Simulation summary

Cd5S2Se2Te in I-4m2 / HSE06 / calculated smallest direct gap 1.337 eV
Ba2F6Mg in P-3m1 / HSE06 / calculated smallest direct gap 9.731 eV
B2GeMgN4 in I-42m, uniaxial strain ε = +2.4% along [100] / evGW0@r²SCAN / calculated smallest direct gap 4.557 eV
BrF2Rb in R-3m / DD-RSH-CAM / calculated smallest direct gap 8.089 eV
NaPt2S3 in R-3m / HSE06 / calculated smallest direct gap 2.033 eV
ilmenite CdO3Sn in R-3 / v2-sregTM / calculated smallest direct gap 1.506 eV; vs observed: band gap 3.07 eV (ilmenite)
MgHgTe2 in I-42d / HSE06 / calculated smallest direct gap 1.576 eV / hole mass (harmonic mean over directions) 0.268 m_e / shear modulus (Hill average) 14.29 GPa / Young's modulus (Hill average) 38.15 GPa / elastic constant C11 49.75 GPa / elastic constant C12 32.50 GPa
HfPt2S6 in R-3 / HSE06+D3(BJ) / calculated smallest direct gap 2.243 eV / hole mass (harmonic mean over directions) 0.943 m_e
CaClI in C2/m, uniaxial strain ε = +1.5% along [001] / evGW0@r²SCAN (remark: doubtful: the step to a band edge, which was taken from another method's bands, may not hold here) / calculated smallest direct gap 6.812 eV
BaSrCu2S2F2 in P4mm / DD-r²SCANH / calculated smallest direct gap 3.483 eV
BeCdSSe in Pmc21 / DD-RSH-CAM / calculated smallest direct gap 3.435 eV
Al2BaTe4 in I422 / B1WC / calculated smallest direct gap 2.592 eV
InN4ScY2 in Cmmm / HSE06 / calculated smallest direct gap 1.924 eV
Cu2S3SeSiSr in P1, +1.6% (001) biaxial strain / HSE06 / calculated smallest direct gap 2.650 eV
MgTe in P42/mnm / GW (G0W0@r²SCAN) / calculated smallest direct gap 4.084 eV; vs observed: MgTe (F-43m): band gap 3.6 eV
chalcopyrite ZnSnP2 in I-42d / WC / calculated smallest direct gap 0.738 eV; vs observed: band gap 1.45 eV (chalcopyrite, 300 K, direct, undoped)
ILi2O6Y in R-3, under 8 GPa pressure / revTPSS / calculated smallest direct gap 3.675 eV
Zn6ZrO8 in Fm-3m / vdW-DF2 / calculated smallest direct gap 0.872 eV
CdF2Se2Sr2 in P-4m2, at the lattice parameters of Ba2CdSe2F2 / HSE06 / calculated smallest direct gap 2.401 eV
LiO in P-6m2 / PBEsol / calculated smallest direct gap 2.309 eV; vs observed: LiO (P63/mmc): optical gap 3.0 eV (powder, 295 K, UV/Vis diffuse reflectance)
CaF6Pb in R-3 / HSE06 / calculated smallest direct gap 4.896 eV
AlAs4Ga2In in P3m1 / HSE06 / calculated smallest direct gap 1.066 eV
GaN5Sc2Y2 in Immm, at the lattice parameters of Y2Sc2InN5 / HLE16 / calculated smallest direct gap 1.253 eV
Br2Cl2Cs2Pt in Pmm2 / TPSS / calculated smallest direct gap 2.022 eV